{"compound": "SnIn3", "space_group": "#65", "method": "PBE", "a [Å]": 6.958, "b [Å]": 8.774, "unit-cell edge length c [Å]": 3.613}
{"compound": "NiCoFe", "system": "(010) thin film, roughly 9 angstroms thick, using the ordered phase's crystallographic axes", "method": "PBEsol", "a [Å]": 2.439, "b [Å]": 7.454, "average nearest-neighbor distance [Å]": 2.431, "height difference Δz between the highest and lowest atoms [Å]": 6.992}
{"compound": "Al2CuMg", "space_group": "#63", "system": "Li substitutional on Cu, doped with 12.5% lithium", "method": "r2SCAN", "a [Å]": 3.998, "b [Å]": 9.243, "unit-cell edge length c [Å]": 7.066, "mean dopant–neighbour distance over the 9 closest atoms [Å]": 2.645, "atomic volume change ΔΩ/Ω0 [%]": 0.888}
{"compound": "Nb3TaSe8", "space_group": "#10", "system": "vanadium substitutional on Nb (site 1 of 2), 1 out of 6", "method": "PBEsol", "a [Å]": 5.713, "b [Å]": 3.396, "unit-cell edge length c [Å]": 12.96, "mean dopant–neighbour distance over the 6 closest atoms [Å]": 2.489, "atomic volume change ΔΩ/Ω0 [%]": -1.595}
{"compound": "BaHfSbBi", "space_group": "#160", "method": "PBE", "a [Å]": 4.412, "unit-cell edge length c [Å]": 23.88}
{"compound": "Y2Sc3AlN6", "space_group": "C2/m", "method": "PBE", "a [Å]": 5.673, "b [Å]": 9.706, "unit-cell edge length c [Å]": 5.647, "density [g/cm³]": 4.830, "average nearest-neighbor distance [Å]": 2.220, "lattice parameter β (conventional cell) [degrees]": 110.4}
{"compound": "NbTa2TiC4", "space_group": "#160", "system": "Hf substitutional on Ti, 1 out of 4", "method": "PBE", "a [Å]": 3.157, "unit-cell edge length c [Å]": 30.95, "mean dopant–neighbour distance over the 6 closest atoms [Å]": 2.259, "atomic volume change ΔΩ/Ω0 [%]": 1.331}
{"compound": "rock salt lead monoselenide", "space_group": "#225", "method": "PBEsol", "a [Å]": 6.107, "density [g/cm³]": 8.346, "average nearest-neighbor distance [Å]": 3.053, "avg. distance from Se to its 6 NNs [Å]": 3.053, "observed": "a = 6.125 Å (cubic), density 8.27 g/cm³ (theoretical (fully dense) density)"}
{"compound": "AlY2LaO6", "space_group": "#146", "system": "Sr substitutional on Y (site 1 of 2), 1 out of 6", "method": "r2SCAN", "a [Å]": 5.700, "unit-cell edge length c [Å]": 14.54, "mean dopant–neighbour distance over the 6 closest atoms [Å]": 2.498, "atomic volume change ΔΩ/Ω0 [%]": 0.665}
{"compound": "WO3", "space_group": "P4/nmm", "system": "under -1% of biaxial strain in the (001) plane", "method": "PBEsol", "a [Å]": 5.284, "unit-cell edge length c [Å]": 3.957, "observed": "unstrained WO3 (tetragonal, P4/nmm): a = 5.25, c = 3.915 Å (above 700 °C)"}
{"compound": "InHF2", "space_group": "#123", "method": "PBE", "a [Å]": 4.256, "unit-cell edge length c [Å]": 3.704, "density [g/cm³]": 3.806, "average nearest-neighbor distance [Å]": 1.990, "avg. distance from F to its 2 NNs [Å]": 2.128}
{"compound": "2H-tungsten(IV) selenide", "system": "Cl substitutional on Se, biaxial ε∥ = -0.5% on (0001), doping level 1/16", "method": "PBE+D3(BJ)", "a [Å]": 3.264, "unit-cell edge length c [Å]": 12.77, "mean dopant–neighbour distance over the 3 closest atoms [Å]": 2.499, "atomic volume change ΔΩ/Ω0 [%]": -0.317}
{"compound": "NiK2O2", "space_group": "#139", "system": "at a (001) biaxial strain of -1%", "method": "PBEsol", "a [Å]": 3.879, "unit-cell edge length c [Å]": 12.69, "observed": "unstrained NiK2O2 (I4/mmm): a = 3.953, c = 12.838 Å (diffraction)"}
{"compound": "wurtzite cadmium(II) telluride", "system": "As substitutional on Te, 1 out of 18", "method": "PBE", "a [Å]": 4.651, "unit-cell edge length c [Å]": 7.639, "mean dopant–neighbour distance over the 4 closest atoms [Å]": 2.625, "atomic volume change ΔΩ/Ω0 [%]": -1.339}
{"compound": "InGaAl2Sb4", "space_group": "Pm", "method": "PBEsol", "a [Å]": 7.625, "b [Å]": 4.424, "unit-cell edge length c [Å]": 7.636, "density [g/cm³]": 4.956, "average nearest-neighbor distance [Å]": 2.677, "lattice parameter β (conventional cell) [degrees]": 109.3}
{"compound": "HfSTe", "space_group": "P3m1", "method": "PBE+D3(BJ)", "a [Å]": 3.734, "unit-cell edge length c [Å]": 6.241, "density [g/cm³]": 7.452, "average nearest-neighbor distance [Å]": 2.647, "mean spacing of neighbouring layers [Å]": 6.241}
{"compound": "zircon gadolinium orthovanadate", "method": "PBE", "a [Å]": 7.280, "unit-cell edge length c [Å]": 6.378, "observed": "a = 7.18, c = 6.3 Å (ZrSiO4 type)"}
{"compound": "Al2Zn3S6", "space_group": "#146", "system": "Ga substitutional on Zn, 1 out of 9", "method": "PBEsol", "a [Å]": 6.519, "unit-cell edge length c [Å]": 18.32, "mean dopant–neighbour distance over the 4 closest atoms [Å]": 2.439, "atomic volume change ΔΩ/Ω0 [%]": 1.262}
{"compound": "PbCs2O3", "space_group": "#63", "method": "PBEsol", "a [Å]": 11.24, "b [Å]": 7.733, "unit-cell edge length c [Å]": 6.064}
{"compound": "Ga2InAu2", "space_group": "#194", "method": "PBE", "a [Å]": 4.300, "unit-cell edge length c [Å]": 13.16, "density [g/cm³]": 10.21, "average nearest-neighbor distance [Å]": 2.707, "shortest interatomic distance [Å]": 2.661, "observed": "a = 4.21, c = 12.986 Å (single crystal, 293 K, single-crystal X-ray diffraction)"}
{"compound": "CaBaSi4", "space_group": "#10", "system": "Rb substitutional on Ba, 1 out of 4", "method": "PBE", "a [Å]": 5.308, "b [Å]": 3.979, "unit-cell edge length c [Å]": 6.837, "mean dopant–neighbour distance over the 6 closest atoms [Å]": 3.281, "atomic volume change ΔΩ/Ω0 [%]": 0.885}
{"compound": "Zn4CdS4Te", "space_group": "#8", "method": "PBE", "a [Å]": 6.957, "b [Å]": 4.017, "unit-cell edge length c [Å]": 16.67}
{"compound": "Cd2SSe", "space_group": "#160", "system": "biaxial ε∥ = -3% in (0001) ∥ {111}_cubic", "method": "PBEsol", "a [Å]": 4.086, "unit-cell edge length c [Å]": 21.24}
{"compound": "zinc telluride", "method": "LDA", "a [Å]": 6.005, "observed": "a = 6.101 Å (zincblende, 298 K)"}